DFT results

According to B3LYP, barium manganese tetrafluoride (space group Cmc2₁, No. 36) has a bulk modulus of 56 GPa. In experiments on Cr2Zr (Fd-3m), the bulk modulus is 162 GPa (C15). According to r²SCAN, C15 Cr₂Zr (space group Fd3̄m, No. 227) has a bulk modulus of 82 GPa. Experiment gives Fe3Al (Fm-3m) a bulk modulus of 147 GPa (sound velocities). According to rVV10, Fe3Al (space group Fm-3m) has a bulk modulus of 178 GPa. Experimentally, WC (P-6m2) has a bulk modulus of 384 GPa (multi-anvil XRD equation of state). According to revTPSS, δ-tungsten monocarbide has a bulk modulus of 406 GPa. Experimentally, Sb (R-3m) has a bulk modulus of 40.4 GPa (piston-cylinder compression). According to LAK, gray antimony (Sb) (remark: it relaxed far from the starting structure) has a bulk modulus of 17 GPa. At the vdW-DF-cx level, KPb2Cl5 (space group P21/c) (remark: it relaxed far from the starting structure) shows a bulk modulus of 26 GPa. Experiment gives Mn2SiO4 (Pnma) a bulk modulus of 127.88 GPa (olivine, single crystal, 298 K, isothermal, Hill average of single-crystal constants, resonance). At the HSE06 level, Mn2SiO4 (space group Pnma) shows a bulk modulus of 126 GPa. Measurements on CsCl (Pm-3m) find a bulk modulus of 18.2 GPa (isothermal, zero pressure). At the revTPSS level, alpha-caesium chloride shows a bulk modulus of 15 GPa. At the vdW-DF2 level, TiP-type molybdenum monocarbide shows a bulk modulus of 280 GPa. Measurements on ZnGeP2 (I-42d) find a bulk modulus of 79 GPa (energy-dispersive x-ray diffraction in a diamond anvil cell). At the optB88-vdW, under hydrostatic pressure level, chalcopyrite ZGP (space group I4̄2d, No. 122) shows a bulk modulus of 75 GPa. According to BEEF-vdW, Ca3Ga3TaSi2O14 (space group P321) has a bulk modulus of 98 GPa. At the PBEsol level, vuorelainenite (MnO₄V₂) shows a bulk modulus of 177 GPa. Experimentally, C (Fd-3m) has a bulk modulus of 433 GPa (diamond). At the PBEsol, Reuss's bound at 300 K, on the crystal relaxed again in that level, cubic diamond (carbon) shows a bulk modulus of 435 GPa. At the revPBE+D3 level, half-Heusler BiGdPd shows a bulk modulus of 87 GPa. As measured, Al6Ca4O16W (sodalite type) has a bulk modulus of 59 GPa. According to BEEF-vdW, aluminate sodalite Al₆Ca₄O₁₆W (space group I4̄3m, No. 217) has a bulk modulus of 80 GPa. Experiment gives Be2B (Fm-3m) a bulk modulus of 152 GPa (ceramic, contains BeO and BeB2 impurities, some porosity). At the MS2 level, antifluorite Be2B (space group Fm-3m) shows a bulk modulus of 152 GPa.